Q: What does r2SCAN+rVV10 give for Sc$_{2}$CHF in No. 156?
A: The magnetization M is 0.00 μB per atom.

Task: estimate the r2SCAN+rVV10 result for Rb$_{8}$Cu$_{5}$Pd$_{7}$S$_{16}$ in No. 2 (remark: the magnetic order is undecided).
Answer: magnetization M 0.03 μB per atom

Task: estimate the DFT-r2SCAN result for TiRu3B2 in P21/m.
Answer: density ρ 9.11 g/cc, decomposition energy ΔE$_{d}$ (compound minus competing phases) 99 meV atom⁻¹, cohesive energy 6.45 eV per atom and DOS at the Fermi level 0.51 per eV per atom

Task: estimate the r2SCAN+U result for Fe$_{8}$Ti$_{3}$O$_{16}$ in No. 36.
Answer: volume 11.1 Å³ per atom

Q: What does r2SCAN+rVV10 give for YZrAsS5 in P21/c (no spin)?
A: The volume is 20.8 Å³ per atom.

Task: estimate the r2SCAN+rVV10 result for Ni4Bi2S in C2/m.
Answer: ΔH$_{f}$ -0.13 eV per atom

Task: estimate the r2SCAN+U result for Ca$_{2}$Mn$_{3}$O$_{8}$ in No. 12 (remark: the magnetic order is undecided).
Answer: maximum atomic magnetic moment μ$_{max}$ 2.64 μB, J$_{s}$ 0.70 T and energy change from FM to the most stable non-FM ordering 0.0 meV per magnetic atom
As measured, it has an ordered moment of 2 μB (for Mn, 4 K, neutron powder diffraction).

Q: What does r2SCAN+U give for CuWO$_{4}$ in No. 15?
A: The B$_{0}$ is 4 GPa.
Experiment gives CuWO4 (P-1) a bulk modulus of 139 GPa.

Q: What does r2SCAN+rVV10 give for AlHTe in No. 194?
A: The computed energy gap is 0.00 eV.

Q: What does DFT-HSE06 give for ThNI in No. 62?
A: The computed E$_{g}$^dir is 4.01 eV.

Task: estimate the r2SCAN+rVV10 result for Y$_{2}$ScNi$_{2}$Bi$_{5}$ in No. 156.
Answer: volume 25.8 Å³ per atom

Task: estimate the DFT-r2SCAN result for CuCdAlS$_{3}$ in No. 8.
Answer: volume 20.5 Å³ per atom